First-principles data

FeCo2Pt (space group P4/mmm, No. 123), substitutional zinc on the iron site (Zn_Fe), 25% Zn; PBEsol; unit cell dimension a 3.627 Å; c 3.656 Å; average bond length at the dopant site (12 nearest neighbors) 2.601 Å; change in cell volume per atom 0.605 %
wurtzite-stannite CZGeS (space group Pmn2_1, No. 31), substitutional silicon on the sulfur site (Si_S) (site 1 of 3), 1 in 16; r2SCAN; unit cell dimension a 7.270 Å; b-axis lattice constant 6.576 Å; c 6.238 Å; average bond length at the dopant site (4 nearest neighbors) 2.325 Å; change in cell volume per atom 0.589 %
B20 RuGe (space group P213), Sn substituting for Ge, 25% Sn; r2SCAN; unit cell dimension a 4.940 Å; average bond length at the dopant site (13 nearest neighbors) 2.862 Å; change in cell volume per atom 5.328 %
ScPt6In (space group P4/mmm, No. 123), substitutional cadmium on the indium site (Cd_In), 1 in 4; r2SCAN; unit cell dimension a 4.001 Å; c 7.996 Å; average bond length at the dopant site (12 nearest neighbors) 2.848 Å; change in cell volume per atom -0.079 %
nickel(II) aluminate (space group I4_1/amd, No. 141), substitutional zirconium on the nickel site (Zr_Ni), 1 in 4; PBEsol; unit cell dimension a 5.816 Å; c 8.029 Å; average bond length at the dopant site (4 nearest neighbors) 1.969 Å; change in cell volume per atom 3.391 %
KIn2ClBr2 (space group I4/mmm); r2SCAN; unit cell dimension a 4.618 Å; c 19.67 Å
diarsenic pentasulfide (space group C2/c, No. 15); r2SCAN+D3(BJ); unit cell dimension a 14.23 Å; b-axis lattice constant 8.629 Å; c 6.197 Å
CaGeO3 wollastonite (space group P-1), Bi substituting for Ca (site 3 of 3), 1 in 6; r2SCAN; unit cell dimension a 7.286 Å; b-axis lattice constant 7.633 Å; c 8.102 Å; average bond length at the dopant site (6 nearest neighbors) 2.525 Å; change in cell volume per atom 0.906 %
In4Al2P3As3 (space group P3m1), Fe substituting for Al (site 1 of 2), 1 in 8; r2SCAN; unit cell dimension a 4.148 Å; c 20.29 Å; average bond length at the dopant site (4 nearest neighbors) 2.479 Å; change in cell volume per atom -0.068 %
LiMgInO3 (space group Imm2), S substituting for O (site 3 of 3), 1 in 15; r2SCAN; unit cell dimension a 3.119 Å; b-axis lattice constant 4.368 Å; c 9.461 Å; average bond length at the dopant site (6 nearest neighbors) 2.404 Å; change in cell volume per atom 5.063 %
InAl5P5Sb (space group Cm, No. 8), substitutional arsenic on the phosphorus site (As_P) (site 2 of 5), 1 in 15; r2SCAN; unit cell dimension a 13.31 Å; b-axis lattice constant 4.003 Å; c 11.34 Å; average bond length at the dopant site (4 nearest neighbors) 2.495 Å; change in cell volume per atom 0.597 %
Mo2Ga2C (space group P6_3/mmc, No. 194); r2SCAN; unit cell dimension a 3.041 Å; c 18.01 Å; vs measured: a = 3.031, c = 18.11 Å
Pb6STe5 (space group P1, No. 1); PBEsol; unit cell dimension a 8.988 Å; b-axis lattice constant 8.978 Å; c 11.88 Å
Ti6RhCu (space group I4/mmm, No. 139); r2SCAN; unit cell dimension a 4.282 Å; c 13.71 Å; density 5.996 g/cm3; mean nearest-neighbour distance 2.705 Å; shortest interatomic distance 2.666 Å
ScHf2Si2 (space group P4/mbm, No. 127); r2SCAN; unit cell dimension a 7.021 Å; c 3.697 Å
δ-gallium monoselenide (space group P6_3mc, No. 186), substitutional cadmium on the gallium site (Cd_Ga) (site 2 of 4), 12.5% Cd; r2SCAN+D3(BJ); unit cell dimension a 3.777 Å; c 32.01 Å; average bond length at the dopant site (4 nearest neighbors) 2.604 Å; change in cell volume per atom 0.630 %
W5S7Se3, substitutional tellurium on the sulfur site (Te_S) (site 3 of 7) in a sheet, 1 in 14; PBEsol; unit cell dimension a 3.198 Å; b-axis lattice constant 27.65 Å; thickness excluding van der Waals radii 3.722 Å; average bond length at the dopant site (3 nearest neighbors) 2.704 Å; relative variation of the area per atom 0.936 %
AgSO4 (space group P-1), Cl substituting for S, 1 in 6; r2SCAN; unit cell dimension a 4.753 Å; b-axis lattice constant 4.765 Å; c 8.259 Å; average bond length at the dopant site (4 nearest neighbors) 1.452 Å; change in cell volume per atom 0.977 %
Ru3CuAl6 (space group C2); r2SCAN; unit cell dimension a 4.342 Å; b-axis lattice constant 14.38 Å; c 4.341 Å
Hf3CoSi3 (space group C2/m), Ge substituting for Si (next to 3 Co, 5 Hf and 1 Si), 1 in 18; r2SCAN; unit cell dimension a 9.813 Å; b-axis lattice constant 3.815 Å; c 12.67 Å; average bond length at the dopant site (9 nearest neighbors) 2.597 Å; change in cell volume per atom 0.397 %
CaPt4Ag (space group F-43m, No. 216), substitutional cadmium on the silver site (Cd_Ag), 1 in 8; r2SCAN; unit cell dimension a 7.542 Å; average bond length at the dopant site (16 nearest neighbors) 3.160 Å; change in cell volume per atom 0.193 %
Mg2Pd3Sn2 (space group R3m, No. 160); r2SCAN; unit cell dimension a 4.514 Å; c 21.90 Å; density 7.801 g/cm3; mean nearest-neighbour distance 2.725 Å; shortest interatomic distance 2.700 Å
1T-palladium ditelluride, substitutional germanium on the palladium site (Ge_Pd), 1 in 9; r2SCAN; unit cell dimension a 4.071 Å; c 5.275 Å; average bond length at the dopant site (6 nearest neighbors) 2.823 Å; change in cell volume per atom 1.084 %
FeNi6 (space group Immm, No. 71); PBEsol; unit cell dimension a 2.451 Å; b-axis lattice constant 3.480 Å; c 17.20 Å; density 9.238 g/cm3; mean nearest-neighbour distance 2.446 Å; avg. distance from Ni to its 12 NNs 2.455 Å